DFT results

vdW-DF3-opt2 run on Mg2Pb in Fm-3m finished: cell length a = 6.867 Å; vs expt.: a = 6.81 Å (anti-fluorite, 298 K)
r²SCAN+rVV10 run on EuRu4Sb12 in Im-3 finished: longitudinal sound velocity = 4.59 km/s, transverse elastic wave velocity = 2.51 km/s, Debye temperature TD = 288 K; vs expt.: Debye temperature 262 K (filled skutterudite, single crystal, calorimetric, with separate Einstein mode)
SCAN run on natalyite (VNaSi2O6) finished: incompressibility = 127 GPa; vs expt.: bulk modulus 114.7 GPa (single crystal, single-crystal XRD in diamond-anvil cell to 11 GPa)
r2SCAN meta-GGA run on Nb2Cs3AsSe11 in No. 9 finished: V/N = 33.0 A^3/atom; vs expt.: volume 31.08 Å³/atom (diffraction)
HSE06+D3 run on TiS3 in No. 11 (remark: the highest of several in any direction) finished: wavenumber of the LO mode at the zone centre = 589 cm^-1
r²SCAN+rVV10 run on aragonite CaCO3 in No. 62 finished: V/N = 11.0 A^3/atom; vs expt.: volume 11.36 Å³/atom (diffraction)
BLYP run on SnZrS3 in No. 62 (remark: it relaxed far from the starting structure; the highest polar mode's) finished: TO phonon wavenumber at the Brillouin zone centre = 304 cm^-1
HISS run on SnGeS3 in No. 14, geometry from r2SCAN plus rVV10 nonlocal correlation finished: theoretical E_gap = 2.50 eV; vs expt.: band gap 2.23 eV
PBE0 run on Li2SiO3 in No. 36, with r2SCAN cell and atomic positions finished: theoretical direct gap Eg^dir = 8.25 eV
r²SCAN0 run on fluorite TbO2 in Fm-3m, 4f electrons in the valence finished: net spin moment = 2.33 μ_B/atom
r²SCAN+D4 run on HoFeO3 in Pnma (remark: 4f moments left out) finished: spin magnetic moment μS on the iron atom = 3.79 μ_B; vs expt.: ordered moment 4.6 μB (for Fe, neutron diffraction)
r²SCAN+D3 run on SiS2-type BeBr2 finished: theoretical direct gap Eg^dir = 6.13 eV
CAM-B3LYP run on TlCl in Pm-3m, on the r2SCAN+rVV10 structure finished: theoretical E_gap = 5.36 eV; vs expt.: band gap 3.25 eV (CsCl structure, 4.2 K, indirect, X6+ to R6-)
HSE06+D3 run on C15 ZrV2 in Fd-3m finished: E_form = 0.01 eV per atom
HSE06 hybrid DFT run on inverse spinel Ga2CoO4 in No. 74 (remark: in its own antiferromagnetic order) finished: net spin moment = 0.00 μ_B/atom
r²SCAN+rVV10 run on rocksalt YbS in No. 225 finished: G_iso = 58.0 GPa, orientation-averaged Young's modulus = 137 GPa, isotropic Poisson ratio ν = 0.181, second-order elastic constant C11 = 193 GPa, second-order elastic constant C12 = 10.9 GPa, second-order elastic constant C13 = 10.9 GPa